TaVAl2 intermetallic in P4/mmm, #123 by HSE06 → mean atomic volume 15.3 Å³/atom
titanium sulfide (TiS3) in Cmcm, #63, +0.75% biaxial strain in the (010) plane by r2SCAN+D3(BJ) → mean atomic volume 18.9 Å³/atom [experiment: unstrained TiS3 (P21/m): volume 18.12 Å³/atom (293 K, diffraction)]
ordered Ti0.5Zr0.5TaN2 in Pmm2, #25 by MACE-MPA-0 (machine-learned potential) → mean atomic volume 10.7 Å³/atom
Ta5Mo intermetallic in P4/mmm, #123 by vdW-DF2 → mean atomic volume 18.8 Å³/atom
BaCaZnAu2 intermetallic in I-4m2, #119 by r²SCAN → mean atomic volume 26.4 Å³/atom
zirconium ruthenium nickel silicide (ZrRuNiSi2) in I-4m2, #119 by LDA → mean atomic volume 14.0 Å³/atom
CdHg4Se5 in Imm2 by r²SCAN → mean atomic volume 29.4 Å³/atom
strontium silver platinum germanide (SrAg2PtGe) in I4mm, #107 by r2SCAN+SOC → mean atomic volume 21.3 Å³/atom
PtSi2 in Pnnm by TM → mean atomic volume 15.6 Å³/atom
Y3PdHg2 in P-3m1 by OFR2 → mean atomic volume 23.4 Å³/atom
zinc-blende BeSe in F-43m, +0.5% biaxial strain in the (001) plane by r²SCAN → mean atomic volume 17.3 Å³/atom
ordered NaMgP0.5As0.5 in P4mm, #99 by PBEsol → mean atomic volume 21.9 Å³/atom
manganese iridium cobalt germanide (MnIrCoGe) in F-43m, #216, at 12 GPa by r2SCAN-L → mean atomic volume 12.5 Å³/atom
ordered Cd0.5Hg0.5S in P-4m2, #115, 2 + 2 superlattice by PET-MAD-S 1.6 (machine-learned potential) → mean atomic volume 25.8 Å³/atom
Ru5Ni intermetallic in P-6m2, #187 by mBEEF → mean atomic volume 12.8 Å³/atom
PbSi7C2Ge6 in Imm2, +1.6% uniaxial strain along [001] by r²SCAN → mean atomic volume 19.0 Å³/atom
ordered ZrPtGe0.5Sn0.5 in R3m, #160 by PBEsol → mean atomic volume 20.2 Å³/atom
iron aluminum silicide (Fe5Al4Si) in P4/mmm, #123 by PET-OMat-S (machine-learned potential) → mean atomic volume 11.6 Å³/atom
HfCo2Cu in P4/mmm by r²SCAN → mean atomic volume 12.8 Å³/atom
Ti3S2Te4 in P3m1, #156, at 4 GPa by BEEF-vdW → mean atomic volume 23.1 Å³/atom
rubidium palladium mercury chloride (Rb2PdHg2Cl8) in C2/m, #12 by WC → mean atomic volume 26.8 Å³/atom [experiment: volume 27.85 Å³/atom (diffraction)]
BiSb3STe5 in Pm, +1.2% uniaxial strain along [001] by rVV10 → mean atomic volume 33.4 Å³/atom
Sc3Pt2Al intermetallic in Immm, #71, -3% biaxial strain in the (001) plane by r²SCAN → mean atomic volume 18.3 Å³/atom
lead molybdenum oxide (Pb3MoO6) in R-3, #148 by PBEsol → mean atomic volume 16.1 Å³/atom
ordered Ca2In0.5Ga2.5Si in Imm2, #44 by r²SCAN → mean atomic volume 23.1 Å³/atom
LaInSe3 in P21/m by PBEsol → mean atomic volume 28.7 Å³/atom
ordered Mg0.2Cd0.4Hg0.4Te in I-4m2, #119 by vdW-DF3-opt2 → mean atomic volume 35.1 Å³/atom
rubidium rhodium selenide (RbRhSe2) in R3m, #160 by PBEsol → mean atomic volume 23.5 Å³/atom
YScCSe in P-6m2 by HISS → mean atomic volume 18.2 Å³/atom
Sn2TiS2Se4 in C2/m, #12 by BEEF-vdW → mean atomic volume 26.9 Å³/atom
SiO2 in P6322, +1.6% uniaxial strain along [0001] by Vashishta (force field) → mean atomic volume 15.3 Å³/atom [experiment: unstrained SiO2 (P3221): volume 12.56 Å³/atom (298 K, diffraction)]
strontium telluride (SrTe) in P6_3/mmc, #194, +1.2% uniaxial strain along [11-20] by r²SCAN → mean atomic volume 38.4 Å³/atom